## NbWS4 (space group Cm), +1.2% biaxial strain in the (100) plane
PBE+D3(BJ) results
average volume per atom: 18 Å³ per atom

## As2 Nb3 P2 Ta1 (space group Cm, #8)
PET-OMAD-S (machine-learned potential) results
formation energy from the elements: -0.9 eV/atom

## Al1 Ga1 O3 (space group Pm-3m, #221)
LDA results
average volume per atom: 9 Å³ per atom

## N5 Sc4 Y1 (space group C2/m, #12), (001) in-plane biaxial strain of -2%
GGA-PBEsol results
average volume per atom: 11 Å³ per atom

## Pt1 S4 Sn1 (space group P3m1, #156)
PET-OMat-S+D3(BJ) (machine-learned potential) results
polycrystalline shear modulus in the Voigt-Reuss-Hill approximation: 27.63 GPa
polycrystalline Young's modulus (Hill): 68.87 GPa
elastic stiffness c11: 158.1 GPa
elastic stiffness c12: 48.15 GPa
elastic stiffness c13: 17.92 GPa
elastic stiffness c33: 35.69 GPa

## La2 O6 Sc1 Y1 (space group Amm2, #38), at 10 GPa
GGA-PBEsol results
average volume per atom: 14 Å³ per atom

## Al6 B1 Ga1 N8 (space group P-42m, #111)
PET-OMAD-S (machine-learned potential) results
polycrystalline shear modulus in the Voigt-Reuss-Hill approximation: 123.8 GPa
polycrystalline Young's modulus (Hill): 310.0 GPa
elastic stiffness c11: 319.3 GPa
elastic stiffness c12: 146.5 GPa
elastic stiffness c13: 162.5 GPa
elastic stiffness c33: 294.9 GPa

## Al2 La1 Lu1 O6 (space group Pmma, #51), Pmma ordering, 33% unlike pairs
GGA-PBE results
formation energy from the elements: -3.3 eV/atom

## LuFeCrO4 (space group R3m), +1.2% uniaxial strain along [0001]
CHGNet 0.3.0 (machine-learned potential) results
E_strain: 0.828 meV per atom
uniaxial stress σ (positive in tension): 1.728 GPa

## Li6InAuS4 (space group R-3)
GGA-PBE results
average volume per atom: 19 Å³ per atom

## Au4 Ga1 La2 Sb1 (space group R-3m, #166), (10-10) in-plane biaxial strain of -2.4%
PET-MAD-S 1.6 (machine-learned potential) results
average volume per atom: 24 Å³ per atom

## Ag1 Cu1 Sn8 (space group C222, #21)
GGA-PBE results
formation energy from the elements: 0.0 eV/atom

## Bi1 Ca2 Nb1 O6 (space group P4/mmm, #123)
GGA-PBEsol results
remark: doubtful
density of states N(E) averaged over approximately EF ± 0.2 eV: 0.148 states/eV per atom

## L11 PtCu (space group R-3m), +2% uniaxial strain along [0001], other dimensions held
PET-OMat-S (machine-learned potential) results
E_strain: 4.811 meV per atom
uniaxial stress σ (positive in tension): 5.451 GPa

## Cd2 Pb1 S3 (space group Cc, #9), P1 site ordering
HSE results
theoretical Eg: 2.7 eV

## MoBr3 (space group P63/mcm), +0.8% biaxial strain in the (10-10) plane
PBE+D3(BJ) results
length of lattice vector c: 6.010 Å
mass density: 4.919 g/cm3
average nearest-neighbor distance: 2.585 Å
shortest Mo nearest-neighbour distance: 2.585 Å
longest Mo bond length in the first coordination shell: 2.586 Å
strain perpendicular to the (10-10) plane: -0.385 %
experiment: unstrained MoBr3 (hexagonal, P63/mcm): density 4.89 g/cm³ (298 K)

## wurtzite GaN (space group P63mc), +5.4% shear strain between [0001] and [11-20]
GW (G0W0@PBE) results
theoretical minimum direct energy gap: 2.595 eV
experiment: unstrained GaN (wurtzite, P63mc): band gap 3.51 eV (2 K)

## Ga1 N3 Sc1 Y1 (space group Cm, #8), (001) in-plane biaxial strain of +3%
GGA-PBEsol results
E_strain: 21.30 meV per atom
mean in-plane stress (negative in compression): 8.879 GPa

## Hg1 Pb2 Se3 (space group P-3m1, #164)
r²SCAN results
theoretical minimum direct energy gap: 0.766 eV

## Br2 Ni1 (space group R-3m, #166)
LDA (VWN) results
maximum site-projected spin moment: 1.338 μB
experiment: ordered moment 2 μB (CdCl2 type, for Ni)

## willemite-II Si3N4 (space group I-43d)
PBE+D3 results
remark: doubtful: it includes the strain energy of another functional's geometry
structural energy difference relative to the Fd-3m form: -1.03 meV per atom

## Ga3 Li1 (space group Pm-3m, #221), (111) in-plane biaxial strain of -0.8%
PET-OMAD-S (machine-learned potential) results
average volume per atom: 16 Å³ per atom

## HfSSe (space group P3m1), -4.5% uniaxial strain along [0001], other dimensions held
PBE+D3(BJ) results
lowest Γ-point phonon frequency excluding acoustic modes (imaginary reported as negative): 115.5 cm⁻¹

## S4 Sn1 Zr1 (space group C2/m, #12), using the TiSnS4 cell parameters
PBE+D3(BJ) results
density of states N(E) averaged over approximately EF ± 0.2 eV: 0.098 states/eV per atom

## CoNi2Si6 (space group I4/mmm), +1% uniaxial strain along [100]
PET-OMAD-S (machine-learned potential) results
average volume per atom: 13 Å³ per atom

## ordered W0.5Mo0.5N (space group P3m1, #156)
LDA results
density of states N(E) averaged over approximately EF ± 0.2 eV: 0.356 states/eV per atom

## Co3 Ni3 Pt2 (space group P4mm, #99)
GGA-PBEsol results
net magnetic moment μ: 1.0 μB/atom

## Lu3 Ru2 (space group P63/m, #176)
GGA-PBE results
average volume per atom: 22 Å³ per atom

## Hf1 S8 Ta2 Zr1 (space group P2/m, #10), uniaxially strained by -2% along [010]
GGA-PBE results
density of states N(E) averaged over approximately EF ± 0.4 eV: 0.331 states/eV per atom

## Nb1 Se4 Sn1, 2D form, using the VSnSe4 cell parameters
GGA-PBE results
remark: doubtful
density of states N(E) averaged over approximately EF ± 0.2 eV: 0.381 states/eV per atom

## Cd2 F6 Zn1 (space group P-3m1, #164)
GGA-PBEsol results
mass density: 6.121 g/cm3
average nearest-neighbor distance: 2.208 Å
cell length a: 3.764 Å
length of lattice vector c: 8.937 Å
Zn-site bond length averaged over the 8 nearest neighbours: 2.207 Å

## YSc2GaN4 (space group I4/mmm), on the lattice of YSc2InN4
GGA-PBEsol results
average nearest-neighbor distance: 2.266 Å
Ga-site bond length averaged over the 6 nearest neighbours: 2.280 Å